Simulation summary

Compound & Symmetry & System & Method & Remark & Result & lab value \\
\hline
V2CN & P-3m1 & NSP calculation & PBEsol & - & near-Fermi-level density of states (DOS, window half-width ≈ 0.4 eV) 0.734 states/eV per atom; ΔE with respect to the FM-initialized state 1.63 meV per V atom & - \\
TaNb3O8 & Cmmm & - & SevenNet-0 (machine-learned potential) & - & volume per atom 12.2 Å^3/atom & - \\
LaYS3 & P3m1 & -0.5% strain applied along the [11-20] axis & HSE06@PBE & - & calculated band-gap energy 3.13 eV & unstrained LaYS3 (P21/m): band gap = 2.0 eV (at an unstated temperature) \\
Be3ZnS3Se & R3m & - & PBEsol & - & elastic stiffness constant C13 43.40 GPa; elastic stiffness constant C33 188.4 GPa; elastic stiffness constant C44 44.15 GPa; Poisson's ratio (Voigt–Reuss–Hill average) 0.254; polycrystalline longitudinal elastic wave velocity vl 6.647 km/s; transverse acoustic velocity vT in polycrystalline form 3.819 km/s & - \\
NiAg & R-3m & at the lattice parameters of NiCu & LDA & - & near-Fermi-level density of states (DOS, window half-width ≈ 0.2 eV) 0.706 states/eV per atom; average Fermi velocity 4.100 10⁵ m/s; maximum local spin moment 0.000 μB & - \\
GaIn3N4 & P-43m & - & PBEsol & doubtful & Vickers hardness predicted by an empirical model 9.081 GPa; polycrystalline longitudinal elastic wave velocity vl 5.768 km/s; transverse acoustic velocity vT in polycrystalline form 2.977 km/s; elastic Debye temperature θD 408.1 K & - \\
L10 FeNi & P4/mmm & - & PW91 & - & net magnetization 1.66 μ_B/atom & Fe0.5Ni0.5 (alloy, Fm-3m): saturation moment per atom = 1.65 μB (magnetisation) \\
Cu2GaAlO4 & P-3m1 & - & SevenNet-0+D3(BJ) (machine-learned potential) & - & lowest optical phonon frequency at Γ (imaginary shown as negative) 47.76 1/cm & - \\
Ni2Co3Al3 & P4mm & - & PBEsol & - & formation energy -0.22 eV atom⁻¹ & - \\
MgCdZn2O4 & Cm & -1% biaxial strain in the (001) plane & MACE-MPA-0 (machine-learned potential) & - & volume per atom 13.3 Å^3/atom & - \\
KYZn2Sb2 & Pmm2 & under 3 GPa & PBE & - & lattice parameter a 4.225 Å; cell length b 4.465 Å; cell parameter along the c axis 7.817 Å; mass per unit volume 5.655 g/cm^3; average nearest-neighbor distance 2.793 Å; avg. 1NN shell distance (Zn site) 2.566 Å & - \\
FeCoPtNi & Pmmm & +1% strain applied along the [010] axis & LDA & - & near-Fermi-level density of states (DOS, window half-width ≈ 0.2 eV) 0.748 states/eV per atom; spin polarization ratio near the Fermi energy -32.44 %; maximum local spin moment 2.815 μB; E(ε) − E(0) 0.563 meV/atom; longitudinal stress in uniaxial tension (+) or compression (−) 1.777 GPa & - \\
TaMoSe3Te & P3m1 & - & rev-vdW-DF2 & - & formation energy -0.58 eV atom⁻¹ & - \\
Ba2RuTaO6 & P4/mmm & - & LDA & - & net magnetization 0.08 μ_B/atom & - \\
Ni3AlBi & P-6m2 & - & MACE-MPA-0 (machine-learned potential) & - & formation energy -0.01 eV atom⁻¹ & - \\
W3MoO12 & Amm2 & - & r²SCAN & - & volume per atom 14.0 Å^3/atom & - \\
InGaSeTe & Cm & -0.5% biaxial strain in the (100) plane & MACE-MPA-0 (machine-learned potential) & - & volume per atom 26.1 Å^3/atom & - \\
HfZrTi2O8 & Pmmm & - & PBE & - & lattice parameter a 3.124 Å; cell length b 6.733 Å; cell parameter along the c axis 6.769 Å; mass per unit volume 5.755 g/cm^3; average nearest-neighbor distance 2.018 Å; min. O–1NN distance 1.985 Å & - \\
LiInO2 & I4_1/amd & - & PBEsol & - & effective mass of electrons 0.29 mₑ & - \\
BaNi2GeSi & I4mm & - & LDA & - & near-Fermi-level density of states (DOS, window half-width ≈ 0.2 eV) 0.609 states/eV per atom & - \\
GaAlAsSb & R3m & - & PBEsol & - & lattice parameter a 4.172 Å; cell parameter along the c axis 20.49 Å; mass per unit volume 4.732 g/cm^3; average nearest-neighbor distance 2.508 Å & - \\
Ba3Sn2 & P4_32_12 & -1.5% strain applied along the [001] axis & r²SCAN & - & E(ε) − E(0) 1.497 meV/atom; longitudinal stress in uniaxial tension (+) or compression (−) -0.735 GPa; hole effective mass (harmonic mean over directions) 0.823 mₑ & - \\
Nb2CIn MAX phase & - & - & PBEsol & - & near-Fermi-level density of states (DOS, window half-width ≈ 0.2 eV) 0.442 states/eV per atom & - \\
CoPd2Pt & P2/m & - & optB88-vdW & - & net magnetization 0.70 μ_B/atom & - \\
AgCuCl2 & R3m & under 1.5 GPa & AM05 & - & calculated minimum vertical band gap 0.445 eV & - \\
La2CuTiS6 & Fm-3m & - & RPBE & - & near-Fermi-level density of states (DOS, window half-width ≈ 0.2 eV) 0.303 states/eV per atom & - \\
BiSbS2I2 & Pmn2_1 & +0.5% strain applied along the [100] axis & LDA & - & volume per atom 28.0 Å^3/atom & - \\
CuFe7C2 & P4/mmm & biaxial ε∥ = -1%, (001) plane & PET-OMat-S (machine-learned potential) & - & E(ε) − E(0) 2.754 meV/atom; mean in-plane stress (negative in compression) -4.253 GPa & - \\
LiBaF3 & Pm-3m & +4.5% shear strain between [110] and [001] & PBEsol & without LO-TO splitting & highest optical phonon frequency at Γ 404 1/cm & - \\
Li6O2ClBr & P4/mmm & - & LDA & - & static dielectric constant ε0 13.5 & - \\
RhPtCuAl & F-43m & at 3 GPa & r²SCAN & - & near-Fermi-level density of states (DOS, window half-width ≈ 0.2 eV) 0.582 states/eV per atom; average Fermi velocity 4.544 10⁵ m/s & - \\
β-Sc & - & - & PBE & - & near-Fermi-level density of states (DOS, window half-width ≈ 0.2 eV) 2.561 states/eV per atom; average Fermi velocity 2.262 10⁵ m/s & - \\